DFT results

6H-silicon carbide, Se_{Si} (site 3 of 3), 1/24 substitution | GFN1-xTB (tight binding) (remark: doubtful) | theoretical maximum gap around the Fermi energy 0.831 eV; vs lab value: undoped SiC (6H, P63mc): band gap 3.02 eV (298 K)
rock-salt gallium nitride, Sc_{Ga}, 1/16 substitution | evGW@r2SCAN | theoretical maximum gap around the Fermi energy 1.734 eV | theoretical ε(lowest unoccupied) − ε(highest occupied) 1.734 eV; vs lab value: undoped GaN (2H, P63mc): band gap 3.4 eV
MoPd7 [I4/mmm, No. 139] | SevenNet-l3i5 (machine-learned potential) | Voigt–Reuss–Hill shear modulus 52.98 GPa | E_Hill 143.7 GPa | C11 212.3 GPa | C12 140.1 GPa | C13 147.4 GPa | C33 204.1 GPa
LaZn4 [Cmcm], (110) surface, 5.3 Å film | HISS (remark: doubtful) | DOS within ~0.2 eV of E_F 0.419 states/eV per atom
Pt3Cu4 [R3, No. 146], V_{Cu}^{0} (site 1 of 2), 28 atoms per supercell | PBEsol | DOS within ~0.4 eV of E_F 0.770 states/eV per atom
TiTaMo2 [Cmcm, No. 63], (010) slab, 8.9 Å thick | PBEsol | E_surf 2.62 J m⁻²
calcium metavanadate [C2/m, No. 12] | PBEsol | average volume per atom 14.5 Å^3/atom
cubic magnesium silicide, Mo_{Mg}, 1/16 substitution | HSE03 (remark: doubtful: the moment doesn't fit the electron count, so bands are partly filled on this k-mesh) | theoretical ε(lowest unoccupied) − ε(highest occupied) 0.000 eV | M_tot per cell 2.74 Bohr magnetons | highest spin moment of any atom 1.812 Bohr magnetons
InGa4AlSb6 [Cm], neutral Sb vacancy (site 1 of 4), 36-atom cell, from the pure elements | PBEsol (remark: doubtful) | formation energy 2.23 eV
V3WAl2C2 [P3m1], (11-20) surface, 5.8 Å film | r2SCAN | E_surf 2.93 J m⁻²
Pd2Au7 [P-31m] | PBEsol | DOS within ~0.4 eV of E_F 0.395 states/eV per atom
CaPdZnGa [R3m, No. 160], (11-20) slab, 4.3 Å thick | PBEsol | theoretical band-gap energy 0.00 eV
Ca3PdAg2 [P4/mmm, No. 123], Ni_{Pd}, 1/4 substitution | PBEsol | DOS within ~0.4 eV of E_F 0.574 states/eV per atom
Al6N2P3As [Cm, No. 8], Pb_{Al} (site 6 of 6), 1/18 substitution | r2SCAN | lattice parameter a 13.80 Å | lattice parameter b 3.640 Å | cell length c 8.532 Å | ⟨d_NN⟩ at the dopant site 2.397 Å | volume change per atom 2.439 %
MgIr2Sn2 [P2/c, No. 13], Al_{Sn} (4-fold site), 1/12 substitution | r2SCAN | DOS within ~0.4 eV of E_F 0.359 states/eV per atom
SnSi3C2Ge2 [Fmm2, No. 42], (110) slab, 12.3 Å thick | r2SCAN | average nearest-neighbor distance 2.042 Å | slab thickness between the outermost nuclei 12.72 Å | minimum interatomic distance 1.831 Å
Fe5PtPdNi3 [P4mm], (110) surface, 7.3 Å film | r2SCAN | magnetic moment 1.79 μB/atom
wolframite-type GaTaO4 [P2/c], (001) surface, 12.4 Å film | HSE06 | theoretical band-gap energy 4.65 eV; vs lab value: bulk GaTaO4 (P2/c): band gap 4.61 eV (powder, diffuse reflectance)
CaRhSb2 [R3m], (11-20) surface, 6.4 Å film | r2SCAN | WF 3.81 eV
W2S3Se [Imm2], neutral O interstitial, 24-atom cell | rVV10 | theoretical maximum gap around the Fermi energy 0.575 eV | theoretical ε(lowest unoccupied) − ε(highest occupied) 0.575 eV
Mg6PtIn2 [P31m, No. 157], Ga_{In}, 1/12 substitution | r2SCAN | DOS within ~0.4 eV of E_F 0.337 states/eV per atom
cinnabar (mercury sulfide) [P3221, No. 154], Se_{Hg}, 1/12 substitution | rVV10 | energy of substitution 1.51 eV
AgInSe2 [Pna21] | r2SCAN | E_form -0.53 eV atom⁻¹; vs lab value: AgInSe2 (I-42d): formation enthalpy -241.8 kJ/mol
Ba2Au4Ga3Sb [P-4m2, No. 115], Ge_{Sb}, 1/4 substitution | r2SCAN+SOC | DOS within ~0.4 eV of E_F 0.448 states/eV per atom
Zr6CN2 [P-31m] | LDA | DOS within ~0.2 eV of E_F 1.028 states/eV per atom
Pt8Ge [I4/mmm, No. 139], (110) slab, 11.7 Å thick | PBEsol | DOS within ~0.2 eV of E_F 1.141 states/eV per atom
MnFeBr4 [R-3m, No. 166], S_{Br} (next to 3 Mn), 1/16 substitution | r2SCAN (remark: doubtful: the cells may be in different spin or electronic states, so their differences needn't come from the stated change) | DOS within ~0.4 eV of E_F 0.400 states/eV per atom | spin polarization around the Fermi energy -26.62 %
Y2BiO2 [I4/mmm], Sn substituting for Bi, 1 in 5 | PBEsol | energy of substitution 0.50 eV
H2VSeO5 [P-1, No. 2], N_{O} (next to 1 Se and 2 V), 1/20 substitution | HSE06+D3(BJ) (remark: doubtful: it includes the strain energy of another functional's geometry) | energy of substitution 4.04 eV
Mg2Cd2Se3Te [R3m, No. 160], V_{Cd}^{0} (next to 4 Se), 32-atom cell, μ_i = μ_i(pure element) | PBEsol | formation energy 3.26 eV
CaMgGe4O10 [Pmc21] | HSE06 (remark: doubtful: it includes the strain energy of another functional's geometry) | alloy formation enthalpy from the Pbam parent compounds CaGe2O5 and MgGe2O5 8.104 meV/atom
Sc9In3N2 [P-3m1, No. 164], Bi_{In} (site 2 of 2), 1/6 substitution | r2SCAN | DOS within ~0.4 eV of E_F 0.836 states/eV per atom